Calculated properties

NaS (Cmce) (+0.75% shear, axes [100] and [010]) was studied in vdW-DF-cx, where its theoretical E$_{g}$ (direct) equals 1.960 eV.
LiS (P6$_{3}$/mmc) (+1.5% equibiaxial strain in (0001)) was studied in DFT-LDA, where its m$_{e}$* equals 0.51 m_e.
FeNiPt$_{6}$ (P4/mmm) was studied in DFT-LDA (remark: doubtful), where its near-E$_{F}$ spin polarization equals -20.94 %.
C40 TiSi2 (P6222) was studied in HISS, where its volume per atom equals 13.7 Å³/atom. In the lab, TiSi2 (Fddd) shows a volume of 14.14 Å³/atom (diffraction).